{"compound": "ordered In0.5Al0.5P0.5As0.5", "space_group": "#156", "system": "(0001)-plane biaxial strain: -0.5%", "method": "DFT (PBEsol)", "remark": "without LO-TO splitting", "top optical phonon [cm⁻¹]": 409}
{"compound": "GaInLa", "space_group": "#187", "method": "SevenNet-0 (machine-learned potential)", "remark": "without LO-TO splitting", "top optical phonon [cm⁻¹]": 168}
{"compound": "ordered AlP0.5As0.5", "space_group": "#31", "method": "PET-OMat-S+D3(BJ) (machine-learned potential)", "remark": "without LO-TO splitting", "top optical phonon [cm⁻¹]": 435}
{"compound": "CdCl2-type NiCl2", "space_group": "R-3m", "system": "-1.5% biaxial strain in the (0001) plane", "method": "DFT (LDA)", "remark": "without LO-TO splitting", "top optical phonon [cm⁻¹]": 284}
{"compound": "Al2LaO6Y", "space_group": "#164", "method": "MACE-MPA-0 (machine-learned potential)", "remark": "without LO-TO splitting", "top optical phonon [cm⁻¹]": 840}
{"compound": "Ag3Cu2NiSn2", "space_group": "#38", "method": "PET-OMat-S (machine-learned potential)", "remark": "without LO-TO splitting", "top optical phonon [cm⁻¹]": 182}
{"compound": "O3S3Sb4", "space_group": "#5", "method": "PBE+D3(BJ)", "remark": "without LO-TO splitting", "top optical phonon [cm⁻¹]": 572}
{"compound": "GeMoO6Pb", "space_group": "#149", "method": "DFT (PBE)", "remark": "without LO-TO splitting", "top optical phonon [cm⁻¹]": 721}
{"compound": "ordered In0.75Ga0.25P", "space_group": "#215", "system": "keeping the In3GaAs4 lattice", "method": "SevenNet-0 (machine-learned potential)", "remark": "without LO-TO splitting", "top optical phonon [cm⁻¹]": 264}
{"compound": "Cu2Mg Laves phase", "method": "DFT (PBE)", "remark": "without LO-TO splitting", "top optical phonon [cm⁻¹]": 329}
{"compound": "CsCl-type GaNi", "system": "-3% (110) biaxial strain, out-of-plane dimension fixed", "method": "SevenNet-0 (machine-learned potential)", "remark": "without LO-TO splitting", "top optical phonon [cm⁻¹]": 258}
{"compound": "MgHfSi", "space_group": "P63/mmc", "method": "DFT (PBE)", "remark": "without LO-TO splitting", "top optical phonon [cm⁻¹]": 388}
{"compound": "CaF6Sr2", "space_group": "#71", "system": "+3.6% (001) biaxial strain, out-of-plane dimension fixed", "method": "DFT (PBEsol)", "remark": "without LO-TO splitting", "top optical phonon [cm⁻¹]": 314}
{"compound": "Br4GeMg4", "space_group": "#215", "method": "DFT (PBEsol)", "remark": "without LO-TO splitting", "top optical phonon [cm⁻¹]": 268}
{"compound": "ordered Sr0.5Ca0.5S0.5Te0.5", "space_group": "#160", "method": "MACE-MPA-0 (machine-learned potential)", "remark": "without LO-TO splitting", "top optical phonon [cm⁻¹]": 192}
{"compound": "zinc-blende InP", "space_group": "F-43m", "system": "+1.2% biaxial strain in the (001) plane", "method": "Vashishta (force field)", "remark": "without LO-TO splitting", "top optical phonon [cm⁻¹]": 312, "expt.": "unstrained InP (zinc blende, F-43m): highest zone-centre phonon = 302 cm⁻¹ (confocal micro-Raman)"}
{"compound": "Bi3Sb5", "space_group": "R3m", "method": "DFT (PBEsol)", "remark": "without LO-TO splitting", "top optical phonon [cm⁻¹]": 138}
{"compound": "NiZnSe2", "space_group": "R-3m", "system": "-2.4% biaxial strain in the (0001) plane", "method": "PET-OMat-S (machine-learned potential)", "remark": "without LO-TO splitting", "top optical phonon [cm⁻¹]": 211}
{"compound": "SSeSnZn", "space_group": "#123", "method": "PET-OMat-S (machine-learned potential)", "remark": "without LO-TO splitting", "top optical phonon [cm⁻¹]": 139}
{"compound": "AsFeSb", "space_group": "#31", "system": "(001)-plane biaxial strain: +1%", "method": "DFT (LDA)", "remark": "without LO-TO splitting", "top optical phonon [cm⁻¹]": 312}
{"compound": "Br4K2Pd", "space_group": "#123", "system": "keeping the K2PdCl4 lattice", "method": "DFT (PBEsol)", "remark": "without LO-TO splitting", "top optical phonon [cm⁻¹]": 269}
{"compound": "trigonal Te", "space_group": "#152", "system": "(10-10)-plane biaxial strain: -1.5%", "method": "PBE+D3(BJ)", "remark": "without LO-TO splitting", "top optical phonon [cm⁻¹]": 130, "expt.": "unstrained Te (P3221): highest zone-centre phonon = 142 cm⁻¹ (Raman)"}
{"compound": "ordered In0.5Ga0.25Al0.25P", "space_group": "#160", "system": "3 GPa", "method": "DFT (PBEsol)", "remark": "without LO-TO splitting", "top optical phonon [cm⁻¹]": 448}
{"compound": "wurtzite ZnO", "space_group": "P63mc", "system": "+1% uniaxial strain along [1-100]", "method": "SevenNet-l3i5 (machine-learned potential)", "remark": "without LO-TO splitting", "top optical phonon [cm⁻¹]": 509, "expt.": "ZnO (P63mc): highest zone-centre phonon = 552 cm⁻¹ (the silent B1 mode, at 10 K, by inelastic neutron scattering, on a single crystal)"}